First-principles data

[r2SCAN+rVV10] B2 YMg (space group Pm-3m): heat of formation = -0.11 eV per atom; vs expt.: formation enthalpy -25.2 kJ/mol, or -0.1306 eV/atom (powder)
[HISS] Ta2Sn2O7 (space group Fd-3m), on the r2SCAN structure: calculated minimum direct band gap = 2.80 eV
[vdW-DF3-opt2] Mn3Sn (space group P63/mmc): heat of formation = 0.10 eV per atom
[rVV10] HgYCsSe3 (space group Cmcm): average volume per atom = 31.9 Å^3/atom; vs expt.: volume 30.65 Å³/atom (153 K, diffraction)
[PBE0] Zn2EuP2 (space group P-3m1): a = 4.086 Å, c-axis length = 7.004 Å; vs expt.: a = 4.087 Å (trigonal CaAl2Si2-type, experimental lattice parameter from earlier work)
[BLYP] chalcopyrite AgFeSe2 (space group I-42d): a = 6.037 Å, c-axis length = 11.327 Å
[PBE0] ReK2H9 (space group P-62m): calculated bandgap energy = 7.18 eV
[SCAN] PbTaSe2 (space group P-6m2): net magnetization = 0.00 Bohr magnetons per atom
[AM05] MoCeO4Cl (space group Pc): net magnetization = 0.09 Bohr magnetons per atom
[MS2] WB4 (space group P6_3/mmc): average volume per atom = 8.2 Å^3/atom
[r2SCAN+D4] WCoBa2O6 (space group Fm-3m): calculated minimum direct band gap = 1.41 eV
[DFT-PBEsol] Ho2Ba3P4S16 (space group Pbcn): heat of formation = -1.22 eV per atom